HSE06+D3 predicts that monazite SmPO$_{4}$ has a lattice constant a of 6.308 Å, a lattice constant b of 6.848 Å, a lattice constant c of 7.989 Å and a cell angle β of 126.19 degrees. Measurements on it find b = 6.89 Å (powder X-ray diffraction, on the paper's own axes). RPBE gives TiBaSi$_{3}$O$_{9}$ [P$\bar{6}$c2] a lattice constant a of 6.783 Å and a lattice constant c of 9.952 Å. As measured, it has a = 6.643, c = 9.757 Å (benitoite). r2SCAN+D4 predicts that NaCaB5O6(OH)6·5H2O [P-1] has an isotropic shear modulus of 19.5 GPa, an isotropic Young's modulus of 50.6 GPa, an isotropic Poisson's ratio of 0.299, an elastic constant C11 of 86.4 GPa, an elastic constant C12 of 20.9 GPa and an elastic constant C13 of 22.6 GPa. HSE06, corrected for spin-orbit coupling predicts that BiPS$_{4}$ [Ibca] has a calculated band gap of 2.10 eV. vdW-DF2 gives B2 AlCo [Pm$\bar{3}$m] an elastic constant C33 of 267 GPa, an elastic constant C44 of 120 GPa and an elastic constant C66 of 120 GPa. HSE gives HgSb4S8 [C2/c] (on the r2SCAN+rVV10 structure) a calculated band gap of 1.74 eV. As measured, it has a band gap of 1.6 eV (295 K, p-type). r2SCAN0 gives inverse spinel Fe$_{2}$NiO$_{4}$ [Imma] an energy of formation of -2.04 eV per atom. Experiment gives Fe2NiO4 (trevorite, Fd-3m) a formation enthalpy of -1070.5 kJ/mol, or -1.585 eV/atom (298 K). LDA predicts that hcp Er (remark: 4f moments left out) has a net moment of 0.00 μB per atom. In the lab, it shows a saturation moment per atom of 9.1 μB (0 K). rVV10 predicts that SrN$_{2}$O$_{6}$ [Pa$\bar{3}$] has an isotropic shear modulus of 13.5 GPa, an isotropic Young's modulus of 36.2 GPa, an isotropic Poisson's ratio of 0.342, an elastic constant C11 of 48.7 GPa, an elastic constant C12 of 32.8 GPa and an elastic constant C13 of 32.8 GPa. Experiment gives it a shear modulus of 13.8 GPa (298 K, Hill average of single-crystal elastic constants), a Young's modulus of 36 GPa (298 K, Hill average of single-crystal elastic constants), a Poisson's ratio of 0.302 (298 K, Hill average of single-crystal elastic constants), a C11 of 42.81 GPa (298 K) and a C12 of 29.21 GPa (cubic, single crystal, 293 K). optB86b-vdW predicts that cubic Laves phase Rh$_{2}$Gd has a lattice constant a of 7.511 Å. When it is measured, a = 7.525 Å (MgCu2 type). HSE06+D3 predicts that TaYSr$_{2}$O$_{6}$ [P2$_{1}$/c] has a calculated band gap of 5.58 eV. When it is measured, the band gap is 4.7 eV (powder, diffuse reflectance). OFR2 predicts that VRu$_{2}$Si [Fm$\bar{3}$m] has a spin moment of V of 0.84 μB.